- Mg2Cd2STe3 (space group Cm, No. 8), -2.4% biaxial strain in the (001) plane: DFT (PBEsol) average volume per atom 30 Å3/atom
- Nb3Ru4Cu (space group I4/mmm): TM D(E) averaged from about 0.2 eV below to about 0.2 eV above EF 0.323 states/eV per atom
- AlInSi2O7 (space group C2): hybrid DFT (HSE06) (remark: doubtful: it includes the strain energy of another functional's geometry) ΔE_mix vs. C2/m In2Si2O7 and C2/m Al2Si2O7 -1.619 meV atom⁻¹
- Sr2AgAl (space group Fm-3m, No. 225): hybrid DFT (HSE06) (remark: doubtful: it includes the strain energy of another functional's geometry) heat of formation -0.1 eV atom⁻¹
- Rb4ZnAs2 (space group R-3m, No. 166): DFT (PBEsol) average volume per atom 40 Å3/atom
- tetragonal perovskite SnTiO3 (space group P4mm): DFT (r2SCAN) maximum phonon frequency at Γ (simulation cell) 861.9 cm-1
- LaFe2Si2 (space group I4/mmm, No. 139): DFT (r2SCAN) (remark: doubtful) ρ_calc 6.265 g cm⁻³, mean NN distance 2.446 angstrom, a-axis length 4.040 angstrom, unit-cell parameter c 9.964 angstrom, ⟨d⟩ from the Fe site to its 4 NNs 2.256 angstrom; vs experiment: a = 4.059, c = 10.163 Å (powder X-ray diffraction)
- Al4PN3 (space group P-43m, No. 215): DFT (r2SCAN) average volume per atom 13 Å3/atom
- Zr3CN2 (space group P-3m1, No. 164): DFT (PBEsol) calculated E_gap 0.0 eV
- Ba2ZnIn3 (space group Cm), on the lattice of Ba2MgIn3: DFT (r2SCAN) ρ(300 K) 81 micro-ohm cm
- Pb2GeSiS8 (space group C2/m): hybrid DFT (HSE06) average volume per atom 22 Å3/atom
- WB (space group I41/amd, No. 141), on the lattice of VB: DFT (PBEsol) D(E) averaged from about 0.2 eV below to about 0.2 eV above EF 0.241 states/eV per atom
- LaPdZnGe2 (space group I-4m2, No. 119): optB88-vdW D(E) averaged from about 0.2 eV below to about 0.2 eV above EF 0.259 states/eV per atom
- CuSiSbS (space group R3m, No. 160): PET-OMAD-S (machine-learned potential) average volume per atom 21 Å3/atom
- PbSO (space group P21212, No. 18): GAM (remark: doubtful: it includes the strain energy of another functional's geometry) heat of formation -0.4 eV atom⁻¹
- Zn5S4Te (space group R3m, No. 160), at 1.5 GPa: M06 calculated E_gap 1.7 eV
- AgAl2AsTe2 (space group I-4m2): DFT (r2SCAN) heat of formation -0.5 eV atom⁻¹
- Sr3PtO4 (space group I4/mmm, No. 139), on the lattice of Ba3PtO4: DFT (r2SCAN) calculated E_gap 2.1 eV
- MgZrPdAg (space group F-43m): PET-OMAD-S (machine-learned potential) heat of formation -0.4 eV atom⁻¹
- BaYAu2 (space group P4/mmm): AM05 calculated E_gap 0.0 eV
- Ge2SSe2Te (space group P3m1, No. 156): r2SCAN+rVV10 lowest Γ-point phonon frequency excluding acoustic modes (imaginary reported as negative) 21.51 cm-1
- Ni2Ga (space group I4/mcm, No. 140), at 8 GPa: r2SCAN-L average volume per atom 12 Å3/atom
- Cd5SSe3Te (space group R3m, No. 160), at 2 GPa: PET-OMAD-S (machine-learned potential) (remark: without LO-TO splitting) highest phonon wavenumber at q = 0 (without LO–TO splitting) 290 cm-1
- PbGe5 (space group P3m1, No. 156): DFT (LDA) calculated E_gap 0.0 eV
- Ti6In2ON (space group Fm-3m, No. 225): PBEsol+DMFT max. long-lived d moment (PM state) 0.361 μ_B, largest unscreened (instantaneous) d-shell local moment 1.645 μ_B, quasiparticle mass renormalization 1.377
- Sn2Ge3S2Se3 (space group R3m, No. 160), at 2 GPa: hybrid DFT (HSE06) average volume per atom 23 Å3/atom
- ZrSn2S4Se2 (space group P3m1, No. 156), -1.5% uniaxial strain along [11-20]: HSE06+D3(BJ) average volume per atom 22 Å3/atom
- Ti3Fe2Pd (space group P4/mmm, No. 123): hybrid DFT (HSE06) average volume per atom 14 Å3/atom
- Ti4Ga3 (space group P6/mmm, No. 191): DFT (PBEsol) average volume per atom 15 Å3/atom
- Cu3BiS2Te2 (space group Cmm2, No. 35): MS-PBEl (remark: doubtful: it includes the strain energy of another functional's geometry) heat of formation 0.1 eV atom⁻¹
- SrAs2Sc2O7 (space group R32, No. 155): DFT (PBEsol) average volume per atom 18 Å3/atom
- BaSrScSbO6 (space group F-43m): DFT (LDA) heat of formation -3.1 eV atom⁻¹